DFT results

ordered Cs0.75Rb0.25Cl (Cmmm, #65) by PBE (remark: doubtful) → harmonic average of the effective mass of holes over crystal directions 1.567 mₑ
Ba2NbO6Sc (P4/mmm, #123) by HSEsol → theoretical minimum direct energy gap 1.809 eV
AgCo (Pmm2, #25), at the lattice parameters of CoCu by SCAN → density of states within about 0.2 eV of the Fermi energy 0.643 states/eV per atom, spin polarization near the Fermi level -62.73 %, largest atomic spin magnetic moment 1.745 Bohr magnetons
cubic CoSe2, uniaxial [111] strain of +1% by r2SCAN → density of states within about 0.4 eV of the Fermi energy 0.715 states/eV per atom
ordered Ga0.75Al0.25N (R-3m, #166) by PBE → atomic volume 9.4 Å3/atom
Al5InO12W (P1, #1), +1% biaxial strain in (001), no Poisson relaxation by PBE → average electron effective mass 2.98 mₑ
Ge3Si7 (Imm2), +3% biaxial strain in the (001) plane by rVV10 (remark: doubtful: the gap is so narrow that the bands may be crossed or inverted) → theoretical E_gap 0.12 eV; vs measured: Si0.70Ge0.30 (alloy, amorphous): optical gap 1.5 eV (film, hydrogenated (a-Si1-xGex:H))
Ni3Si8V (Cmmm, #65) by PET-OMat-S (machine-learned potential) → lowest zone-center optical phonon frequency (negative if imaginary) -51.91 cm-1
S10Sn4Zr (P-3m1, #164) by PET-OMat-S+D3(BJ) (machine-learned potential) → formation enthalpy -0.77 eV atom⁻¹
ordered Sc0.25Ga0.5Al0.25N (Cm, #8) by PBE → formation enthalpy -0.72 eV atom⁻¹
Co2GeNb (Fm-3m, #225), P = 8 GPa by WC → density of states within about 0.2 eV of the Fermi energy 1.147 states/eV per atom, average electron speed at the Fermi level 1.698 10⁵ m/s, spin polarization near the Fermi level -62.20 %, largest atomic spin magnetic moment 0.772 Bohr magnetons
CdNiSe2 (R3m, #160), (0001) in-plane biaxial strain of -0.8% by PBE → strain perpendicular to the (0001) plane 0.759 %
Ir by GFN1-xTB (tight binding) → shear modulus (VRH average) 107.4 GPa, isotropic Young's modulus in the Voigt–Reuss–Hill (VRH) scheme 275.8 GPa, elastic stiffness coefficient c11 349.4 GPa, elastic stiffness coefficient c12 144.0 GPa, elastic stiffness coefficient c44 110.7 GPa, Poisson's ratio ν_H in the Hill approximation 0.284; vs measured: shear modulus 210 GPa (fcc, 298 K, annealed), Young's modulus 510 GPa (298 K, annealed), C11 609 GPa, C12 242 GPa (single crystal, 300 K), C44 256 GPa (single crystal, 300 K), Poisson's ratio 0.26
O2Si (C2, #5) by PBE → atomic volume 17.5 Å3/atom; vs measured: O2Si (P3221): volume 12.57 Å³/atom (diffraction)
AsBr4Cs (Cmmm, #65) by PET-OMAD-S (machine-learned potential) → atomic volume 39.6 Å3/atom
cubic pyrochlore AgO3Sb by PBE → atomic volume 14.2 Å3/atom; vs measured: volume 13.44 Å³/atom (298 K, diffraction)